Calculations on AgZn2GaSe4 (silver zinc gallium selenide) (I-42m) with PBEsol yield a lowest optical phonon at the zone centre (negative if imaginary) of 44.70 cm⁻¹, a mean lattice thermal conductivity at 300 K of 3.887 W/(m K), a lattice thermal conductivity across the c axis at 300 K of 3.952 W/(m K), a lattice thermal conductivity along the c axis at 300 K of 3.756 W/(m K) and a mean lattice thermal conductivity at 300 K with a single isotope of each element of 3.929 W/(m K).
Calculations on Cs2SrMg2S4 (cesium strontium magnesium sulfide) (C2/m) with DD-RSH-CAM yield a calculated smallest direct gap of 4.865 eV.
Calculations on ZnIn4Sb4S (R3m) with PET-OMat-S (machine-learned potential) (remark: without LO-TO splitting) yield a highest zone-center phonon of 274 cm⁻¹.
With r2SCAN, we obtain for AlB (R-3m) a volume of 10.5 Å³ per atom.
In the lab, unstrained KNbO3 (Amm2) shows a volume of 12.94 Å³/atom (diffraction). Calculations on orthorhombic perovskite potassium niobate (biaxial ε∥ = +1.6%, (010) plane) with PBEsol yield a volume of 13.1 Å³ per atom.
Calculations on NbTaSnSe6 (P3m1) with rVV10 yield an elastic constant C33 of 47.38 GPa, an elastic constant C44 of 11.93 GPa and a Poisson's ratio (Hill average) of 0.258.
Calculations on the Mg-Hf-Pt-Zn compound MgHfPtZn (F-43m) (biaxial ε∥ = +1.5%, (001) plane) with HSE06 yield a lowest optical phonon at the zone centre (negative if imaginary) of 88.73 cm⁻¹.
With PET-OMAD-S (machine-learned potential), we obtain for the Ta-Nb-Ga compound TaNb2Ga (P4/mmm) a formation energy of -0.18 eV per atom.